DFT results

* Na₃CrNp₂N₆ (space group C2/m): hybrid DFT (HSE06) calculated smallest direct band-gap energy E_g,dir 1.84 eV
* Na₂LiBr₃ (space group Immm): hybrid DFT (HSE06) calculated smallest direct band-gap energy E_g,dir 5.63 eV, calculated SOC-corrected band gap 5.45 eV, calculated spin-orbit-corrected direct band-gap energy 5.45 eV
* LaGaSe₂ (space group P2₁/m): r2SCAN+rVV10 calculated smallest direct band-gap energy E_g,dir 1.00 eV
* FrAtBr₂ (space group R3̄m): hybrid DFT (HSE06) calculated smallest direct band-gap energy E_g,dir 3.01 eV, calculated SOC-corrected band gap 2.19 eV, calculated spin-orbit-corrected direct band-gap energy 2.57 eV
* MgHF (space group Pmn21): hybrid DFT (HSE06) calculated smallest direct band-gap energy E_g,dir 6.38 eV, calculated SOC-corrected band gap 6.05 eV
* CaAsP (space group Cc): DFT (r2SCAN) calculated smallest direct band-gap energy E_g,dir 0.94 eV
* Ca2FeMoO6 (space group C2/m): r2SCAN+U calculated smallest direct band-gap energy E_g,dir 0.86 eV
* Ba₂SiAs₂ (space group P2₁/c): hybrid DFT (HSE06) calculated smallest direct band-gap energy E_g,dir 1.14 eV, calculated SOC-corrected band gap 0.79 eV
* Ag8Cr3O12I2 (space group P63/m): hybrid DFT (HSE06) calculated smallest direct band-gap energy E_g,dir 2.48 eV, calculated SOC-corrected band gap 2.44 eV, calculated spin-orbit-corrected direct band-gap energy 2.44 eV
* AgCdCl₃ (space group C2/m): hybrid DFT (HSE06) calculated smallest direct band-gap energy E_g,dir 3.45 eV, calculated SOC-corrected band gap 3.39 eV
* Ca3LaBi3 (space group P213): hybrid DFT (HSE06) calculated smallest direct band-gap energy E_g,dir 1.11 eV, calculated SOC-corrected band gap 0.51 eV, calculated spin-orbit-corrected direct band-gap energy 0.54 eV
* SrNi₂F₈ (space group C2): hybrid DFT (HSE06) calculated smallest direct band-gap energy E_g,dir 2.93 eV
* AgCuSbS₄ (space group Imma): hybrid DFT (HSE06) calculated smallest direct band-gap energy E_g,dir 0.71 eV
* FrGdW₂O₈ (space group C2/c): r2SCAN+U calculated smallest direct band-gap energy E_g,dir 3.99 eV, calculated SOC-corrected band gap 3.88 eV
* CsBiIn₂I₆ (space group R3): r2SCAN+rVV10 calculated smallest direct band-gap energy E_g,dir 1.65 eV, calculated SOC-corrected band gap 0.69 eV
* NaLaIn₂Br₆ (space group R3): hybrid DFT (HSE06) calculated smallest direct band-gap energy E_g,dir 4.09 eV, calculated SOC-corrected band gap 3.98 eV
* Rb₃Bi₂NpSe₆ (space group C2/m): hybrid DFT (HSE06) calculated smallest direct band-gap energy E_g,dir 2.16 eV
* HfTiFe₂Ir₂Al₂ (space group P4̄m2): DFT (r2SCAN) calculated smallest direct band-gap energy E_g,dir 0.57 eV, calculated SOC-corrected band gap 0.50 eV
* MgV₂O₂F₈ (space group C2/m): hybrid DFT (HSE06) calculated smallest direct band-gap energy E_g,dir 5.42 eV, calculated SOC-corrected band gap 5.42 eV
* MoO₃ (space group Pna2₁): hybrid DFT (HSE06) calculated smallest direct band-gap energy E_g,dir 3.13 eV, calculated SOC-corrected band gap 3.07 eV; vs measured: MoO3 (orthorhombic alpha-MoO3, Pnma): smallest direct gap 3.2 eV (nanostructure, diffuse reflectance spectroscopy); MoO3 (α): band gap 3.0 eV (approximate, reported values vary from 2.7 to 3.2 eV)
* RbHg₂RuBr₈ (space group P1̄): r2SCAN+rVV10 calculated smallest direct band-gap energy E_g,dir 0.66 eV, calculated SOC-corrected band gap 0.60 eV
* Rb₂PbMnI₆ (space group R3̄): r2SCAN+U+rVV10 calculated smallest direct band-gap energy E_g,dir 2.62 eV, calculated SOC-corrected band gap 2.21 eV
* Mg₃NF₃ (space group Pm3̄m): GW (G0W0@r2SCAN) calculated smallest direct band-gap energy E_g,dir 7.05 eV, Z_VBM 0.81, QP weight at the CBM 0.87
* Na₄BiInO₆ (space group C2): hybrid DFT (HSE06) calculated smallest direct band-gap energy E_g,dir 3.10 eV, calculated SOC-corrected band gap 3.03 eV, calculated spin-orbit-corrected direct band-gap energy 3.12 eV